Calculated properties

crystal	space group	system	method	result	lab value
CdZn$_4$Se$_5$	I$\bar{4}$m2	-3% biaxial strain in (100), no Poisson relaxation	PBEsol	calculated energy gap 1.11 eV	Cd0.2Zn0.8Se (alloy, zincblende, F-43m): band gap = 2.37 eV (film, 300 K, spectroscopic ellipsometry)
GeSiC$_2$	R3m	-	optB88-vdW	direction-averaged hole mass m$_h$ (harmonic mean) 0.434 m₀	-
Cd$_4$Zn$_2$S$_5$Te	P3m1	under an applied pressure of 1 GPa	PET-OMAD-S (machine-learned potential)	frequency of the lowest Γ-point optical mode (negative values denote imaginary frequencies) 22.07 cm⁻¹	-
Ni$_2$GeSi	P2$_1$/m	+1.6% biaxial strain in (100), no Poisson relaxation	PBEsol	mean nearest-neighbour distance 2.306 Å; minimum first-shell distance around Ge 2.349 Å; longest Ge–neighbour distance in the first coordination sphere 2.818 Å	-
SiO$_2$	Pna2$_1$	ε_[001] = +3%, uniaxial	PBE	a-axis lattice constant 5.117 Å; unit-cell edge length b 7.136 Å; unit-cell edge length c 5.249 Å; D$_{calc}$ 2.082 g/cm³; mean nearest-neighbour distance 1.625 Å; minimum first-shell distance around O 1.624 Å	unstrained SiO2 (hexagonal quartz-like): density = 2.65 g/cm³
VW$_2$N$_3$	P$\bar{6}$m2	-	LDA	mean atomic volume 9.4 A^3/atom	-
LiCuCl$_2$	R$\bar{3}$m	-	r2SCAN+D3(BJ)	m$_e$* 0.40 m₀	-
HfV2N3	P-3m1	on the lattice of HfZr2N3	r2SCAN	net spin moment 0.20 Bohr magnetons per atom	-